| Crystal | Space group | System | Functional | Remark | Result | measured |
|---|---|---|---|---|---|---|
| hexagonal Ni$_6$InSn | P-6m2, hexagonal | neutral C at an interstitial site (C$_{i}$), 24 atoms/cell | DFT-r2SCAN | - | maximum host-atom displacement 0.080 angstrom | - |
| orthorhombic CaPd$_2$Sn | Pna2$_1$, orthorhombic | - | DFT-r2SCAN | - | computed E$_{gap}$ 0.00 eV | - |
| stishovite (SiO$_2$) | P4$_2$/mnm, tetragonal | - | DFT-HSE06 | - | computed direct gap E$_g$,dir 7.771 eV | optical gap = 8.75 eV (single crystal, 290 K, optical absorption threshold) |
| cubic YbNi$_2$Sn | Pm-3m, cubic | - | TPSS | - | density of states within about 0.4 eV of the Fermi energy 0.627 states/eV per atom | - |
| trigonal HfZrCTe | P-3m1, trigonal | (11-20) facet, 8.7 Å thin film | DFT-r2SCAN | - | density of states within about 0.2 eV of the Fermi energy 0.571 states/eV per atom | - |
| PdPt3Ge2 | Pmc21 | - | DFT-PBEsol | - | density of states within about 0.4 eV of the Fermi energy 0.199 states/eV per atom; Hill-averaged shear modulus G$_H$ 31.81 GPa; Young's modulus (Voigt–Reuss–Hill average) 90.53 GPa; ν$_{VRH}$ 0.423; longitudinal sound velocity v$_l$ (polycrystalline) 3.967 km s⁻¹; shear sound speed (polycrystalline) 1.448 km s⁻¹ | - |
| monoclinic BaSbGaS$_4$ | P2$_1$/m, monoclinic | Ge substitutional on Ga (Ge$_{Ga}$), 1 out of 4 | N12 | doubtful: it includes the strain energy of another functional's geometry | substitutional energy 1.82 eV | - |
| rhombohedral Os$_4$Si$_3$Ge | R3, rhombohedral | - | TM | - | formation energy per atom -0.35 eV/atom | - |